DFT results

When o-ErMnO₃ is calculated with a test of r²SCAN+U's magnetic order (no splitting calculated), the average altermagnetic splitting ⟨ΔE⟩ from HSE06 is 0.000 eV.
When Mn₄CoIr₃ in P6₃/mmc is calculated with r2SCAN, the formation energy is -0.25 eV/atom.
When TlYNbO2 in P-1 is calculated with r2SCAN, the formation energy is -2.30 eV/atom.
When KCo₂Ge₂ in I4/mmm is calculated with r2SCAN, the formation energy is 0.01 eV/atom.
When CuNiO₂ in C2/m is calculated with HSE06, the calculated band gap is 3.10 eV. When CuNiO2 (phase not stated) is measured, the band gap is 2.4 eV (sol-gel film on p-Si).
We ran r2SCAN on ScRu₂Ge in Fm3̄m and found that its mean atomic volume is 14.6 Å³ per atom.
When the (101) surface of KNa2Sb in Pmmn is calculated with r2SCAN, the surface energy σ is 0.23 J/m².
We ran r2SCAN on Mn3Cu3Ge2 in P-6m2 and found that its net magnetization is 0.00 μ_B/atom.
When orthorhombic BeSiN₂ is calculated with AFQMC on the volume (with the RPA's size correction and r²SCAN's curve), the equilibrium volume V0 from auxiliary-field QMC is 8.37 Å³ per atom and the B_AFQMC is 234 GPa. As measured, it has a volume of 8.36 Å³/atom (diffraction).
We ran r²SCAN+rVV10 on TiCuSb in F-43m and found that its net magnetization is 0.00 μ_B/atom.
When Mn₂Sc₂Se₅ in Cm is calculated with r²SCAN+rVV10, the ρ is 4.79 g/cm³, the energy relative to the most stable decomposition products is 18 meV/atom and the cohesive energy is 4.70 eV/atom.
We ran r²SCAN+D4 on SeIBr in Pna21 and found that its net magnetization is 0.00 μ_B/atom.
We ran r²SCAN+U on CuNiHfO₄ in Pc and found that its mean atomic volume is 10.8 Å³ per atom.
When Hf₃N₄ in Pnma is calculated with the learned potential PET-MAD, at its own relaxed structure and not DFT's, the volume V after geometry optimisation with a machine-learned force field is 13.63 Å³ per atom, the MLFF-predicted E_form after MLFF relaxation is -1.682 eV/atom and the MLIP energy above competing phases (MLIP-relaxed structures) is 216 meV/atom. As measured, Hf3N4 (I-43d) has a volume of 10.75 Å³/atom (diffraction).
When Ti₁₂MnC₆ in R3̄ is calculated with r2SCAN (remark: the magnetic order is undecided), the largest atom-resolved magnetic moment is 4.18 μB, the magnetic polarization J is 0.15 T, the Fermi-level spin polarization magnitude is 5 % and the ferromagnetic stabilization energy relative to the lowest competing magnetic order is 1.5 meV per magnetic atom.
When Cu2Ni2O5 in C2/m is calculated with r²SCAN+U, the net magnetization is 0.00 μ_B/atom.